wurtzite BP in P6<sub>3</sub>mc by GFN1-xTB (tight binding) => lowest optical phonon at the zone centre (negative if imaginary) 191.7 cm⁻¹
trigonal Ga<sub>2</sub>SeS in P3m1, +3% uniaxial strain along [1-100], other dimensions held by PBE+D3(BJ) => hole mass (harmonic mean over directions) 0.284 m_e, energy relative to the unstrained cell 5.814 meV/atom, uniaxial stress, positive in tension 2.828 GPa
tetragonal BaGa<sub>2</sub>B<sub>2</sub> in I4/mmm by GGA-PBE => density of states within about 0.2 eV of the Fermi level 0.458 states/eV per atom, Drude plasma energy (mean over directions) 4.415 eV, Drude plasma energy (in the basal plane) 4.847 eV, Drude plasma energy (along c) 3.388 eV, resistivity times mean free path, ρλ (mean over directions) 15.39 10⁻¹⁶ Ω m², resistivity times mean free path, ρλ (in the basal plane) 12.96 10⁻¹⁶ Ω m²
monoclinic SrGa<sub>2</sub>As<sub>2</sub> in P2<sub>1</sub>/c, -2% biaxial strain in the (001) plane by GGA-PBEsol (remark: doubtful: the k-points may have missed a band edge, or a crossing of bands) => calculated smallest direct gap 1.262 eV
tetragonal La<sub>2</sub>ScAlO<sub>6</sub> in P4/mmm, at 2.5 GPa by GGA-PBEsol (remark: without LO-TO splitting) => highest zone-center phonon frequency 771 cm-1
tetragonal SrZrPd<sub>4</sub>Si<sub>4</sub> in P4mm by GGA-PBE => density 6.794 g/cm³, mean distance to the nearest neighbour 2.557 Å, lattice constant a 4.197 Å, lattice constant c 9.948 Å, mean distance from the Si site to its first shell of neighbours 2.447 Å
rhombohedral KSn<sub>4</sub>P<sub>3</sub>O<sub>12</sub> in R3c, -1.2% biaxial strain in the (0001) plane by SevenNet-l3i5 (machine-learned potential) (remark: doubtful: this method may have relaxed the cell to another structure than the given one) => energy relative to the unstrained cell 0.492 meV/atom, mean in-plane stress, positive in tension -0.352 GPa
monoclinic Ge<sub>8</sub>SSe<sub>7</sub> in Pm, -3% biaxial strain in the (001) plane by LAK => hole mass (harmonic mean over directions) 0.261 m_e
tetragonal Fe in I4/mmm by PET-OMat-S (machine-learned potential) (remark: doubtful) => volume 10.3 Å³/atom; vs measured: Fe (Im-3m): volume = 11.78 Å³/atom (298 K, diffraction)
trigonal K<sub>2</sub>Tb<sub>2</sub>Mn<sub>2</sub>O<sub>7</sub> in P-3m1 by PBE+U => formation energy -2.23 eV/atom
rhombohedral NiO in R-3m, +2% uniaxial strain along [11-20] by PBEsol+U => net magnetic moment 0.00 μB/atom
Ca2N in R-3m by PBE+D3(BJ) => volume 23.0 Å³/atom; vs measured: volume = 24.02 Å³/atom (298 K, diffraction)